HfAu4Al (space group Cmmm)
functional: PBEsol
phonon-limited resistivity at 300 K: 13.8 μΩ cm

rock-salt TiN (space group Fm-3m, cubic), +1.2% shear deformation between [001] and [110]
functional: r²SCAN
phonon-limited resistivity at 300 K: 16.6 μΩ cm
observed: unstrained TiN (rock-salt, Fm-3m): resistivity = 25 μΩ cm

YGeS (space group P4/nmm, tetragonal)
functional: r²SCAN
phonon-limited resistivity at 300 K: 27.7 μΩ cm

fluorite-type Ga2Pt
functional: r²SCAN
phonon-limited resistivity at 300 K: 11.1 μΩ cm
observed: resistivity = 19.05 μΩ cm (single crystal, 293 K, four-probe)

Mg3AgCu2 (space group P4/mmm)
functional: PBEsol
phonon-limited resistivity at 300 K: 4.3 μΩ cm

CuSrGe (space group P-6m2, hexagonal)
functional: r²SCAN
phonon-limited resistivity at 300 K: 21.6 μΩ cm

PdAlO2 (space group R-3m)
functional: r²SCAN
phonon-limited resistivity at 300 K: 4.0 μΩ cm

Ti2TaScP2 (space group I4mm, tetragonal)
functional: PBEsol
phonon-limited resistivity at 300 K: 30.7 μΩ cm

NiPtRuW (space group I-4m2, tetragonal)
functional: PBEsol
phonon-limited resistivity at 300 K: 19.6 μΩ cm

Sc3Sb2Te (space group P-3m1, trigonal)
functional: r²SCAN
phonon-limited resistivity at 300 K: 23.8 μΩ cm

Y3Ca (space group P4/mmm, tetragonal)
functional: PBEsol
phonon-limited resistivity at 300 K: 68.5 μΩ cm

Ta4WMoAg2 (space group Amm2), on the lattice of Ta4WMoRu2
functional: r²SCAN
phonon-limited resistivity at 300 K: 43.3 μΩ cm